Calculated properties

[DFT (r2SCAN)] Lu2Mo2C3 (space group C2/m, #12): cell volume per atom = 14 Å^3/atom
[DFT-PBE] Lu2Sc2Hf3O12 (space group P-1, #2): cell volume per atom = 12 Å^3/atom
[r2SCAN+rVV10] Ag2TeS3 (space group P63cm, #185): cell volume per atom = 21 Å^3/atom; vs measured: Ag2TeS3 (Cc): volume 22.90 Å³/atom (diffraction)
[DFT-PBE] KCrO2 (space group P63/mmc, #194): cell volume per atom = 12 Å^3/atom; vs measured: KCrO2 (R-3m): volume 11.97 Å³/atom (diffraction)
[DFT (r2SCAN)] NiTa2S5 (space group Cmcm, #63): cell volume per atom = 21 Å^3/atom
[r2SCAN+rVV10] K2PdBrF3 (space group Pma2, #28): cell volume per atom = 21 Å^3/atom
[r2SCAN+U] Mo2O3 (space group R-3c, #167): cell volume per atom = 12 Å^3/atom
[DFT-PBE] KCaGeSe3 (space group Cm, #8): cell volume per atom = 31 Å^3/atom
[DFT (r2SCAN)] LuZrSn4 (space group I41md, #109): cell volume per atom = 24 Å^3/atom
[r2SCAN+rVV10] ZnTaO3F (space group Pc): cell volume per atom = 11 Å^3/atom
[PBE+D3] (HClO)2(Cl2) (space group P21/c): cell volume per atom = 20 Å^3/atom
[DFT (r2SCAN)] PuNi (space group Fd-3m, #227): cell volume per atom = 15 Å^3/atom
[HSE06+D3] Sr2ICl3 (space group P3m1): cell volume per atom = 31 Å^3/atom
[r2SCAN+rVV10] TlI (space group Fm-3m): cell volume per atom = 42 Å^3/atom; vs measured: TlI (Pm-3m): volume 36.99 Å³/atom (diffraction)
[r2SCAN+D4] As2NH3I4 (space group P1, #1): cell volume per atom = 28 Å^3/atom
[DFT-PBE] W3MoC4 (space group P-6m2, #187): cell volume per atom = 10 Å^3/atom
[DFT (r2SCAN)] SrCuNpN3 (space group Cmcm, #63): cell volume per atom = 14 Å^3/atom
[DFT (r2SCAN)] RbKZnBr4 (space group Cmcm, #63): cell volume per atom = 38 Å^3/atom
[DFT-PBEsol] PmAu4Zn2 (space group I4/mmm, #139): cell volume per atom = 18 Å^3/atom
[DFT (r2SCAN)] Na3Li2AlSi2O8 (space group Cmce): cell volume per atom = 11 Å^3/atom
[DFT-PBEsol] NaAlO2 (space group Pna21, #33): cell volume per atom = 12 Å^3/atom
[DFT (r2SCAN)] HfIr2Be (space group Fm-3m, #225): cell volume per atom = 14 Å^3/atom
[DFT (r2SCAN)] BaCdAs (space group Cmc21, #36): cell volume per atom = 30 Å^3/atom
[DFT (r2SCAN)] Hf2V3Ru (space group P63/mmc, #194): cell volume per atom = 16 Å^3/atom